Computed values

When GaSn2CuO4 (C2/m, monoclinic) (under uniaxial strain of +3% in the [001] direction, other dimensions fixed) is calculated with GGA-PBEsol, the minimum optical phonon frequency ω_min at the Γ point (imaginary modes negative) is 66.98 cm⁻¹.
When LiK3Cs2F6 (C2, monoclinic) is calculated with HISS, the computed minimum direct energy gap is 8.308 eV.
When ordered CaAs0.25P2.75 (P1, triclinic) is calculated with HSE, the minimum optical phonon frequency ω_min at the Γ point (imaginary modes negative) is 58.25 cm⁻¹.
We ran optB88-vdW on ZnSr4 (I4/m, tetragonal) and found that its computed electronic band gap is 0.00 eV.
When Ba2OBrI (C2/m, monoclinic) is calculated with GGA-PBEsol, the θD^el is 94.08 K.
We ran GGA-PBEsol on Cd3S2Se (C2/c, monoclinic) and found that its minimum optical phonon frequency ω_min at the Γ point (imaginary modes negative) is 23.29 cm⁻¹.
We ran HSEsol+SOC on In3GaAs4 (I-42m) (on the lattice of In3GaSb4) and found that its computed electronic band gap is 0.00 eV. When unstrained In0.75Ga0.25As (alloy, F-43m) is measured, the band gap is 0.57 eV (12 K, band-to-band photoluminescence peak).
We ran GGA-PBEsol on RhMoVTa (F-43m, cubic) and found that its ΔEf is -0.23 eV/atom.
We ran GGA-PBEsol on InYN2 (I4_1/amd, tetragonal) and found that its ΔEf is -0.87 eV/atom.
When ordered CsK1.5Na0.5H2Br (Amm2, orthorhombic) is calculated with GGA-PBEsol, the θD^el is 124.9 K.
When La2S2HF (P-6m2, hexagonal) is calculated with SevenNet-l3i5 (machine-learned potential), the Voigt–Reuss–Hill shear modulus is 36.45 GPa, the modulus of elasticity (Hill average) is 94.70 GPa, the elastic stiffness coefficient c11 is 158.1 GPa, the elastic stiffness coefficient c12 is 86.80 GPa, the elastic stiffness coefficient c13 is 39.42 GPa and the elastic stiffness coefficient c33 is 98.77 GPa.
When ordered Hf0.5Ti0.5S0.25Se1.75 (P3m1, trigonal) (+2% biaxial strain in (0001), no Poisson relaxation) is calculated with HSE06+D3(BJ), the computed minimum direct energy gap is 0.622 eV, the energy difference ΔE with respect to the unstrained lattice is 8.640 meV per atom and the average in-plane stress (σxx + σyy)/2 (tensile > 0) is 3.066 GPa.
When InHf4MgN2 (P-6m2, hexagonal) is calculated with PET-MAD-S 1.6 (machine-learned potential) (remark: without LO-TO splitting), the highest optical phonon frequency at Γ is 525 cm⁻¹.
When BN (F-43m, cubic) (+1.2% strain applied along the [001] axis) is calculated with PET-OMAD-S (machine-learned potential) (remark: without LO-TO splitting), the highest optical phonon frequency at Γ is 1024 cm⁻¹. In experiments on unstrained BN (zinc blende, F-43m), the highest zone-centre phonon is 1055 cm⁻¹ (UV Raman).
We ran HSE on ordered Sc0.2Ga0.8N (I-4m2, tetragonal) and found that its computed minimum direct energy gap is 3.223 eV and its reciprocal of the direction-averaged inverse hole effective mass is 0.739 mₑ.
When NiFe2Nb (P4/mmm, tetragonal) (at 2.5 GPa) is calculated with r²SCAN, the magnetization M is 0.71 μ_B/atom.
We ran GAM on In5NP2As2 (R3m) (at 4 GPa) (remark: without LO-TO splitting) and found that its highest optical phonon frequency at Γ is 488 cm⁻¹.
We ran optB88-vdW on AlZnMn4 (Cmmm, orthorhombic) and found that its computed electronic band gap is 0.00 eV.
When BaSiClF5 (I4mm, tetragonal) is calculated with rSCAN (remark: doubtful: it includes the strain energy of another functional's geometry), the ΔEf is -3.39 eV/atom.
We ran HSE on CdCu2GeS2Se2 (Fmm2, orthorhombic) and found that its computed electronic band gap is 1.26 eV.
We ran HSEsol on NiCo3 (Pm-3m, cubic) and found that its cell volume per atom is 10.6 Å³ per atom.
When AlBNP (P3m1, trigonal) is calculated with HSE, the computed minimum direct energy gap is 2.281 eV.
When CoRuAg (I4mm) is calculated with PET-OMat-S (machine-learned potential), the Voigt–Reuss–Hill shear modulus is 69.95 GPa, the modulus of elasticity (Hill average) is 180.1 GPa, the elastic stiffness coefficient c11 is 274.8 GPa, the elastic stiffness coefficient c12 is 75.25 GPa, the elastic stiffness coefficient c13 is 103.1 GPa and the elastic stiffness coefficient c33 is 176.2 GPa.
When ordered Mg0.75Zn0.25S0.25Te0.75 (Pmm2, orthorhombic) is calculated with SevenNet-0 (machine-learned potential), the transverse wave speed cT in a polycrystalline solid is 1.920 km/s and the θD^el is 206.8 K.